With LAK, we obtain for PtGe3Se3Te (P4/mmm, No. 123) (remark: doubtful) a density of states within about 0.2 eV of the Fermi level of 0.201 states/eV per atom.
Calculations on La5Sb3 (P6_3/mcm, No. 193) with DFT-PBE (remark: doubtful) yield a density of states within about 0.4 eV of the Fermi level of 0.985 states/eV per atom.
With DFT-PBE, we obtain for Ge3SiO8 (Cmmm, No. 65) (+1.5% isotropic strain within the (100) plane) a computed smallest direct gap of 1.503 eV.
Calculations on YScGa4N6 (Cm) (+1.6% biaxial strain in the (100) plane, other dimensions held) with DFT (r2SCAN) yield a hole mass (harmonic mean over directions) of 1.371 m_e, an energy relative to the unstrained cell of 6.971 meV/atom and a mean in-plane stress, positive in tension of 5.530 GPa.
With DFT-PBEsol, we obtain for TaNbRu6 (P4/mmm) (-0.75% uniaxial strain along [100]) a density of states within about 0.2 eV of the Fermi level of 1.133 states/eV per atom and a uniaxial stress, positive in tension of -1.716 GPa.
With DFT-PBEsol, we obtain for GeSi2O6 (C222, No. 21) (external pressure of 12 GPa) a lattice constant a of 5.006 Å, a lattice constant b of 8.364 Å, a lattice constant c of 5.690 Å, a density of 3.134 g/cm³, a mean distance to the nearest neighbour of 1.603 Å and a shortest distance from Si to its first shell of neighbours of 1.583 Å.
Calculations on Co2PdPtCu4 (P4mm, No. 99) (+1.5% isotropic strain within the (001) plane) with MACE-MPA-0 (machine-learned potential) yield a volume of 12.9 Å³ per atom.
With DFT-PBE, we obtain for Ca2InTaO6 (P4/mmm, No. 123) a volume of 13.6 Å³ per atom.
Calculations on CuAu-ordered GaAlAs2 (P-4m2, No. 115) with PBE+D3(BJ) yield a lowest optical phonon at the zone centre (negative if imaginary) of 82.56 cm⁻¹.
Calculations on rock-salt SrO (Fm-3m) with DFT-PBE yield a hole mass (harmonic mean over directions) of 0.845 m_e, a shear modulus (Hill average) of 55.74 GPa, a Young's modulus (Hill average) of 137.3 GPa, an elastic constant C11 of 162.7 GPa and an elastic constant C12 of 46.64 GPa. Experiment gives it a shear modulus of 58.7 GPa (300 K, Hill average of single-crystal elastic constants), a Young's modulus of 143 GPa (cubic, polycrystal, 293 K), a C11 of 173 GPa (NaCl type, single crystal, 298 K, adiabatic) and a C12 of 42 GPa (single crystal, 200 K).
With PW91, we obtain for La2Cl3Br3 (Pm, No. 6) a computed smallest direct gap of 3.408 eV.
Calculations on γ-cobalt orthosilicate ((001)-plane biaxial strain: +3%, cell clamped out of plane) with DFT (LDA) yield a spin polarisation near the Fermi level of -99.86 % and a largest spin moment on one atom of 2.607 μB. Experimentally, unstrained Co2SiO4 (Pnma) has an ordered moment of 3.87 μB (single crystal, for Co, Co1 site (4a), neutron diffraction).
With DFT-PBEsol, we obtain for ZrSn3Se8 (R-3m, No. 166) a volume of 26.2 Å³ per atom.
With DFT-PBE, we obtain for VO2 (I41/amd) (at 3 GPa) a density of states within about 0.2 eV of the Fermi level of 0.637 states/eV per atom, a spin polarisation near the Fermi level of 97.92 % and a largest spin moment on one atom of 1.073 μB.
Calculations on Cd2FeGeO5 (P4/nmm, No. 129) with PBE+U yield a lattice constant a of 6.899 Å and a lattice constant c of 5.121 Å.
Calculations on Cd2OS (P3m1) (+3.6% biaxial strain in the (0001) plane) with rev-vdW-DF2 yield an energy relative to the unstrained cell of 14.65 meV/atom and a mean in-plane stress, positive in tension of 2.922 GPa.
Calculations on Ba3ZrPb2O9 (P4/mmm, No. 123) with DFT-PBEsol yield a density of 7.691 g/cm³, a mean distance to the nearest neighbour of 2.284 Å, a lattice constant a of 4.247 Å, a lattice constant c of 12.71 Å and a mean distance from the Pb site to its 6 nearest neighbours of 2.133 Å.
Calculations on Sc3Y2N5 (I4/mmm, No. 139) with MACE-MPA-0 (machine-learned potential) yield a volume of 13.0 Å³ per atom.
Calculations on MoMn6Co (P-6m2) with DFT-PBEsol yield a density of states within about 0.2 eV of the Fermi level of 1.346 states/eV per atom.
With DFT (LDA), we obtain for TlGaSeTe (P3m1, No. 156) (remark: doubtful: it includes the strain energy of another functional's geometry) an energy of formation of -0.21 eV per atom.
With DFT-PBEsol, we obtain for In2ScAlN4 (Pm, No. 6) a bulk modulus of 151 GPa.
With HSE06@PBE, we obtain for CdMgS2 (P3m1, No. 156) a computed smallest direct gap of 2.830 eV.
Calculations on niobium monocarbide (F-43m, No. 216) with DFT-PBEsol yield a volume of 13.8 Å³ per atom. When NbC (Fm-3m) is measured, the volume is 11.16 Å³/atom (diffraction).
Calculations on 2H-tin disulfide with PBE+D3(BJ) yield a lattice constant a of 3.669 Å, a lattice constant c of 5.806 Å, a density of 4.484 g/cm³, a mean distance to the nearest neighbour of 2.583 Å and a shortest distance from Sn to another atom of 2.583 Å. Measurements on it find a = 3.646, c = 5.88 Å (CdI2 type) and a density of 4.5 g/cm³ (288 to 298 K).
Calculations on Nb5P6 (P6_3/mcm, No. 193) (+0.75% isotropic strain within the (0001) plane) with PET-MAD-S 1.6 (machine-learned potential) yield a volume of 16.9 Å³ per atom.
With MACE-MPA-0 (machine-learned potential), we obtain for MnZnAl4Te8 (C2) (+1% biaxial strain in the (001) plane, other dimensions held) an energy relative to the unstrained cell of 1.524 meV/atom and a mean in-plane stress, positive in tension of 0.743 GPa.
Calculations on a sheet of In2SeS (+1.5% biaxial strain in its plane) with DFT-PBE yield a hole mass (harmonic mean over directions) of 3.402 m_e.
With DFT-PBEsol, we obtain for Mg2TiGeO6 (R3, No. 146) ((0001)-plane biaxial strain: +1.5%, cell clamped out of plane) a mean distance to the nearest neighbour of 1.921 Å, a shortest distance from Ge to its first shell of neighbours of 1.869 Å and a longest distance from Ge to its first shell of neighbours of 2.007 Å.
Calculations on BiNbTe4 (P-6m2, No. 187) with DFT (LDA) yield a density of states within about 0.2 eV of the Fermi level of 0.862 states/eV per atom.
Calculations on InAlS3 (R-3c, No. 167) with HSE06@PBE yield a computed band gap of 2.01 eV.
With DFT (r2SCAN), we obtain for SrNi2Ta2O9 (Cmc2_1, No. 36) a net moment of 0.21 μB per atom.
With DFT (LDA), we obtain for antimony sulfide (R-3m, No. 166) (+1.5% isotropic strain within the (0001) plane) an energy relative to the unstrained cell of 3.491 meV/atom and a mean in-plane stress, positive in tension of 1.593 GPa.